Calculated properties

We ran r2SCAN meta-GGA on Na (#194) and found that its ⟨ε2^inter⟩ (800–2500 nm) is 0.30. When the barium silicide Ba5Si3 (#130) is calculated with r2SCAN meta-GGA, the incompressibility K is 26.4 GPa. When the hafnium manganese nitride Hf3MnN (#63) is calculated with r2SCAN meta-GGA (remark: metallic, and in good metals electrons carry most of the heat), the Pugh ratio (K/G) is 1.53, the longitudinal elastic wave velocity (vl) is 4.57 km/s, the transverse elastic wave velocity vt is 2.70 km/s, the average elastic wave velocity vm is 2.99 km/s, the Debye temperature is 350 K and the minimal lattice thermal conductivity (k_min) is 0.86 W/m-K. We ran r2SCAN meta-GGA on intermetallic CaScAuZn (#99) and found that its abs(CQ) for Sc is 7.97 MHz, its position of the highest-frequency peak in the scandium NQR spectrum is 1.71 MHz, its principal component of the electric field gradient at the zinc site is 0.70 ×10²¹ V/m², its Zn quadrupolar asymmetry parameter ηQ is 0.00, its abs(CQ) for Zn is 2.06 MHz and its position of the highest-frequency peak in the zinc NQR spectrum is 0.617 MHz. When intermetallic Ti4Ga5Sn (#83) is calculated with r2SCAN meta-GGA, the elastic constant C16 is -3.5 GPa. When intermetallic Ni3AuBi8 (#148) is calculated with r2SCAN meta-GGA, the nickel 3d density of states at the Fermi energy per eV per nickel atom is 0.41, the gold 5d density of states at the Fermi energy per eV per gold atom is 0.087, the bismuth 6s density of states at the Fermi energy per eV per bismuth atom is 0.035 and the bismuth 6p density of states at the Fermi energy per eV per bismuth atom is 0.40. When GeAs2Se4 (#166) is calculated with r2SCAN+rVV10, the per-atom electron population of the occupied Ge(4s) states is 1.8, the occupied Ge 4s band centre relative to the VBM is -6.98 eV, the per-atom electron population of the occupied Ge(4p) states is 2.0, the per-atom electron population of the occupied As(4s) states is 1.9, the occupied As 4s band centre relative to the VBM is -10.56 eV and the per-atom electron population of the occupied As(4p) states is 2.7. When BaSO4 (Pnma) is calculated with r2SCAN meta-GGA, the average Bader volume of Ba is 23.4 Å3, the average Bader volume of S is 3.4 Å3 and the average Bader volume of O is 15.1 Å3. We ran r2SCAN meta-GGA on the strontium palladium gold nitride Sr2PdAuN (#123) and found that its plasma energy ħω_p is 3.20 eV, its root mean square (RMS) electron velocity on the Fermi surface is 4.62 ×10⁵ m/s, its electrical resistivity times electron MFP is 25.1 ×10⁻¹⁶ Ω m², its smallest principal plasma frequency is 2.51 eV, its ωp,max is 4.25 eV and its resistivity scaling figure of merit ρλ for the best axis is 14.7 ×10⁻¹⁶ Ω m². Measurements on Ga2O3 (R-3c) find an electronic permittivity of 3.69 (α, corundum). Measurements on Ga2O3 (R-3c) find a refractive index of 2.01 (film, 269 nm, at 633 nm, spectroscopic ellipsometry). We ran r2SCAN shifted to the HSE06 gap on alpha-Ga2O3 (#167) and found that its long-wavelength index of refraction is 1.92, its ion-clamped dielectric constant is 3.68, its n(589 nm) is 1.94, its long-wavelength Δn is 0.027, its double refraction for 589 nm light is 0.028 and its constringence is 49. We ran r2SCAN meta-GGA on the cesium thallium silver fluoride Cs2Tl3AgF12 (#166) and found that its formation energy per atom is -2.15 eV per atom. We ran r2SCAN+rVV10 on RbNaGe2As2 (#156) and found that its per-atom electron population of the occupied As(4s) states is 1.6, its occupied As 4s band centre relative to the VBM is -10.97 eV, its per-atom electron population of the occupied As(4p) states is 3.7 and its occupied As 4p band centre relative to the VBM is -3.20 eV.